A neutral vacancy on the In sublattice (next to 3 As and 1 P) in In<sub>3</sub>Ga<sub>2</sub>PAs<sub>4</sub> in Cm (30-atom simulation cell) was studied in SCAN, where its maximum spin magnetic moment on a single atom equals 0.142 Bohr magnetons.
Bi<sub>5</sub>Si<sub>3</sub> in Pm-3m was studied in PET-OMat-S (machine-learned potential), where its formation energy per atom equals 0.45 eV/atom.
Ga<sub>2</sub>AlAs<sub>2</sub>Sb in P1 was studied in DFT (r2SCAN), where its calculated widest DOS gap near the Fermi level E<sub>F</sub> equals 0.470 eV and its calculated HOMO-LUMO energy gap ΔE<sub>HL</sub> equals 0.470 eV.
Within PBEsol+D3, a neutral As-on-Ga antisite in TlGaPAs in R3m (28-atom cell, from the pure elements) (remark: doubtful: it includes the strain energy of another functional's geometry) is found to have a formation enthalpy of 1.78 eV.
The (11-20) surface of BiAs in R3m (slab thickness = 16.7 Å) was studied in DFT-PBE, where its EA equals 4.39 eV.
The (100) surface of PtNiGe<sub>2</sub> in Pmn2<sub>1</sub> (slab thickness = 3.6 Å) was studied in DFT-PBEsol, where its average DOS within approximately ±0.4 eV of the Fermi level equals 0.492 states/eV per atom.
Ta<sub>2</sub>NbSi<sub>6</sub> in C222 was studied in PET-OMAD-S (machine-learned potential), where its volume equals 14.3 Å^3/atom.
Within PET-OMAD-S (machine-learned potential), ordered GaP<sub>0.25</sub>Sb<sub>0.75</sub> in Amm2 is found to have a polycrystalline shear modulus in the Voigt-Reuss-Hill approximation of 28.88 GPa, a VRH Young's modulus of 73.53 GPa, a Hill-averaged Poisson ratio of 0.273, a H<sub>V</sub> (empirical estimate) of 4.361 GPa, a longitudinal wave speed c<sub>L</sub> in a polycrystal of 4.160 km s⁻¹ and a polycrystalline transverse sound velocity of 2.325 km s⁻¹.
A neutral Se-on-S antisite in In3GaSe3S in P3m1 (32-atom cell) was studied in r2SCAN+D3(BJ), where its average outward relaxation of the first-neighbor shell around the defect equals 0.030 Å and its largest host-atom relaxation distance equals 0.039 Å.
The (010) surface of Si<sub>2</sub>N<sub>2</sub>O in Cmc2<sub>1</sub> (slab thickness = 8.3 Å) was studied in PBE0@PBE, where its EA equals 2.64 eV.
Si<sub>2</sub>GeO<sub>6</sub> in C2 was studied in rSCAN, where its effective mass of electrons equals 0.52 mₑ.
SrSi in Cmcm was studied in PBE+D4, where its average DOS within approximately ±0.2 eV of the Fermi level equals 0.371 states/eV per atom.
Within DFT-PBE, the (001) surface of MoAl<sub>12</sub> in Im-3 (slab thickness = 3.8 Å) is found to have an average DOS within approximately ±0.2 eV of the Fermi level of 0.714 states/eV per atom.
Within DFT-PBE, Ge replacing As in ordered InP<sub>0.75</sub>As<sub>0.25</sub> in R3m (1 of 4 replaced) (remark: doubtful: the moment doesn't fit the electron count, so bands are partly filled on this k-mesh) is found to have a net spin magnetic moment per cell of 0.555 Bohr magnetons and a maximum spin magnetic moment on a single atom of 0.054 Bohr magnetons.
Within DFT-PBEsol, a sheet of In2Te3 in R-3m (1 layer) is found to have an average DOS within approximately ±0.2 eV of the Fermi level of 0.403 states/eV per atom.
The (100) surface of MnCoGe<sub>2</sub> in C2/m (slab thickness = 5.5 Å) was studied in DFT (LDA), where its average DOS within approximately ±0.2 eV of the Fermi level equals 0.773 states/eV per atom, its spin polarization around the Fermi energy equals -32.87 % and its maximum spin magnetic moment on a single atom equals 2.917 Bohr magnetons.
Within DFT-PBEsol, the (111) surface of YB6 in Pm-3m (11.8 Å film) is found to have a vacuum work function of 4.37 eV. In experiments on YB6 (Pm-3m), the work function is 2.22 eV (extrapolated to 0 K; increases linearly with temperature, thermionic emission).
A neutral Al-on-P antisite defect (site 2 of 2) in Al<sub>8</sub>P<sub>4</sub>Sb<sub>3</sub>As in R3m (32-atom simulation cell, with respect to the elemental phases) was studied in PET-OMat-S (machine-learned potential), where its formation enthalpy equals 3.26 eV.
Within hybrid DFT (HSE06), the (110) surface of rutile TiO<sub>2</sub> (slab thickness = 13.0 Å) is found to have an EA of 4.79 eV. As measured, TiO2 (rutile, P42/mnm) has an electron affinity of 4 eV (single crystal, vacuum-reduced n-type, derived using Au work function 4.9 eV, Au Schottky barrier height).
Within PBEsol+D3, cubic antiperovskite Ca<sub>3</sub>SnO is found to have a compression modulus of 64 GPa.
The (11-20) surface of GaAlPSb in R3m (slab thickness = 4.1 Å) was studied in PET-MAD-S 1.6 (machine-learned potential), where its surface energy γ equals 0.55 J/m2.
Within PBE+D3(BJ), a 2D form of ordered W<sub>0.5</sub>Mo<sub>0.5</sub>Te<sub>2</sub> in Pmn2<sub>1</sub> (layer number N = 1) is found to have a calculated energy band gap of 0.00 eV.
The (11-20) surface of Ga<sub>2</sub>Al<sub>2</sub>C<sub>3</sub> in R-3m (slab thickness = 8.4 Å) was studied in PBE+D3(BJ) (remark: doubtful: it includes the strain energy of another functional's geometry), where its surface energy γ equals 1.92 J/m2.
The (100) surface of HfO2 in Pca21 (7.8 Å film) was studied in HSE06@PBE, where its calculated smallest direct gap equals 5.850 eV. In experiments on bulk HfO2 (monoclinic, P21/c), the smallest direct gap is 5.61 eV (powder, 300 K, diffuse reflectance).
The (111) surface of K<sub>2</sub>S in Fm-3m (slab thickness = 4.2 Å) was studied in DFT (LDA), where its EA equals 1.51 eV.
Within HSE06@PBE, the (10-10) surface of layered hexagonal AlN in P63/mmc (5.7 Å film) is found to have a calculated energy band gap of 2.90 eV. In experiments on bulk AlN (P63mc), the band gap is 5.9 eV.
Within DFT-PBE, the (110) surface of RuCuAl2 in Cmme (6.5 Å film) is found to have a calculated energy band gap of 0.00 eV.
Within DFT-PBEsol, the (100) surface of TiCrO<sub>4</sub> in Pmn2<sub>1</sub> (slab thickness = 7.3 Å) is found to have a surface energy γ of 1.26 J/m2.
Within MACE-MPA-0 (machine-learned potential), the (100) surface of α-PbO2 in Pbcn (10.1 Å film) is found to have a surface energy γ of 0.86 J/m2.
A neutral Te-on-Pt antisite defect in PtSeTe in P3m1 (27-atom simulation cell, with respect to the elemental phases) was studied in DFT-PBEsol (remark: doubtful: it includes the strain energy of another functional's geometry), where its formation enthalpy equals 1.43 eV.
Within DFT-PBE, the (11-20) surface of L11 NiCu (slab thickness = 3.8 Å) is found to have a mean nearest-neighbour (NN) spacing of 2.408 Å, a z<sub>max</sub> − z<sub>min</sub> of the slab's atomic positions of 2.474 Å and a shortest interatomic distance d<sub>min</sub> of 2.287 Å.
θ-TaN in P-6m2 was studied in DFT (r2SCAN), where its volume equals 10.8 Å^3/atom. In the lab, it shows a volume of 10.78 Å³/atom (diffraction).